Computed values

Compound	Space group	Case	Method	Remark	Result	observed
CdZnSeTe	Pmm2	-	PBEsol	-	cell volume per atom 27.8 Å³ per atom	-
alpha-Si3N4	P31c	biaxially strained by +0.75% in the (0001) plane	PET-OMAD-S (machine-learned potential)	-	cell volume per atom 10.7 Å³ per atom	unstrained Si3N4 (P31c): volume = 10.49 Å³/atom (diffraction)
SnMgO2	Cm	-	LDA	-	cell volume per atom 16.5 Å³ per atom	-
ScB7P8	Pmm2	-	r²SCAN+D3(BJ)	-	cell volume per atom 15.7 Å³ per atom	-
TaNbC2	R-3m	biaxially strained by +3% in the (0001) plane	PW91	-	cell volume per atom 11.8 Å³ per atom	-
Pb3STe2	I4/mmm	atomic ordering with I4mm symmetry	r²SCAN+rVV10	doubtful: it includes the strain energy of another functional's geometry	energy difference ΔE with respect to the I4/mmm ordered configuration 0.013 meV/atom	-
shandite Co3InSnS2	-	biaxially strained by +1.5% in the (11-20) plane	PET-OMat-S (machine-learned potential)	-	cell volume per atom 16.1 Å³ per atom	-
LaNbO4	P2_1	-	PBE	-	calculated lowest direct bandgap 3.511 eV	LaNbO4 (monoclinic fergusonite, C2/c): band gap = 4.35 eV (powder, UV-vis diffuse reflectance)
FeCoB2	Pmn2_1	biaxially strained by +3% in the (001) plane	PBE	-	net magnetization 0.29 μ_B/atom	-
SiSe2	Ibam	-	PET-OMat-S (machine-learned potential)	doubtful: it includes the strain energy of another functional's geometry	E_form -0.41 eV atom⁻¹	formation enthalpy = -180 kJ/mol (298 K, thermochemical tables)
Mo2Rh3	P-3m1	-	CHGNet 0.3.0 (machine-learned potential)	-	cell volume per atom 15.0 Å³ per atom	-
BaSi	Cmcm	-	PBE	-	density of states within about 0.2 eV of the Fermi energy 0.349 states/eV per atom; average v_F 3.384 10⁵ m/s	-
Pb2NiWO6	Fm-3m	uniaxial [001] strain of -2%	HSE06	-	calculated electronic band gap 3.35 eV	-
InBNP	R3m	-	LDA	doubtful: it includes the strain energy of another functional's geometry	E_form -0.31 eV atom⁻¹	-
LuNbO4	P-4m2	-	PBE	-	calculated electronic band gap 1.45 eV	-
t-ZrO2	-	uniaxial [100] strain of -1.6%	GW (G₀W₀@LDA)	-	calculated lowest direct bandgap 5.841 eV	ZrO2 (tetragonal, P42/nmc): smallest direct gap = 5.87 eV (film, nanostructure, 5 nm layers in Al2O3 nanolaminate, Al2O3 absorption subtracted, optical transmission and reflection)